| formula | space group | case | functional | volume per atom [A^3/atom] | measured |
|---|---|---|---|---|---|
| Hf3Mo3Sn2 | R32 | (11-20) plane strained biaxially by +2.4% | PBEsol | 18.7 | - |
| Si8C7Ge | Pm | ε_[001] = -1.2%, uniaxial | PBE | 11.5 | - |
| beta-quartz SiO2 | - | (0001) plane strained biaxially by +2.4% | PBE | 14.3 | unstrained SiO2 (P6222): volume 13.23 Å³/atom (diffraction) |
| SnSi7 | P-43m | -0.5% biaxial strain in the (001) plane | GFN1-xTB (tight binding) | 22.9 | - |